DFT (r2SCAN) gives W2RhZn [P4/nmm] (no spin) a theoretical band gap of 0.0 eV. r2SCAN+DMFT at 600 K with a fixed double counting gives MoN2Ni [P6_3/mmc, hexagonal] a magnetic ions' share of the states at the poorer edge of the gap by DMFT, taken as 0 if there is no gap or a wide band sets it of 0.00 %. DFT (r2SCAN) predicts that W4CrFePtCu [I4/mmm] (remark: the magnetic order is undecided) has a largest atomic moment of 2.56 μB, a magnetisation of 0.00 T, a size of the spin polarisation at Fermi level of 0.00 % and a lead of parallel spins over the best other order of -3 meV per magnetic atom. DFT (r2SCAN) gives the CoGe2Pd5Si (102) surface [Amm2, orthorhombic] a surface energy of 1.2 J/m2. r2SCAN+rVV10 predicts that Mg2SiO4 [Fd-3m] has a bulk modulus of 195 GPa. In the lab, it shows a bulk modulus of 184 GPa (single crystal, single-crystal X-ray compression). DFT (r2SCAN) predicts that IrO5Ru2 [C2/m, monoclinic] has a volume of 11 Å³/atom. r2SCAN+U predicts that Sr3VO5 [Pcca] has a density of 5.13 g/cm³ and an energy above competing phases of 0 meV/atom. DFT (r2SCAN) predicts that Be17Ni2 [R-3m, rhombohedral] has a volume of 8 Å³/atom. DFT (r2SCAN) gives Ir3O8Ru [Immm, orthorhombic] a bulk modulus of 289 GPa. DFT (r2SCAN) predicts that the Co3RuY2 (0001) surface [R-3m, rhombohedral] has a work function of 3.0 eV. r2SCAN+U predicts that F7Ni2Y [I4_122, tetragonal] has a density of 5.28 g/cm³ and an energy above competing phases of 248 meV/atom. derived from DFT (r2SCAN) predicts that AsRb3Se4 [Pnma, orthorhombic] (start: r²SCAN) has a band gap of the r2SCAN run from which G0W0 starts of 1.72 eV. DFT (r2SCAN) predicts that OZr3 [R-3m, rhombohedral] has a volume of 18 Å³/atom. In the lab, OZr3 (R-3c) shows a volume of 17.83 Å³/atom (diffraction). DFT (r2SCAN) gives Hf5Nb3 [Pmma] a formation energy of 0.0 eV/atom. PBEsol+DMFT at 600 K predicts that B2MnO8Si2 [P-3c1, trigonal] (double counting: following, bands: pbesol, kelvin: 600) has a magnetic ions' share of the states at the poorer edge of the gap by DMFT, taken as 0 if there is no gap or a wide band sets it of 70 %. r2SCAN+rVV10 gives Te2Se2O3 [P1] a theoretical least direct gap of 1.29 eV.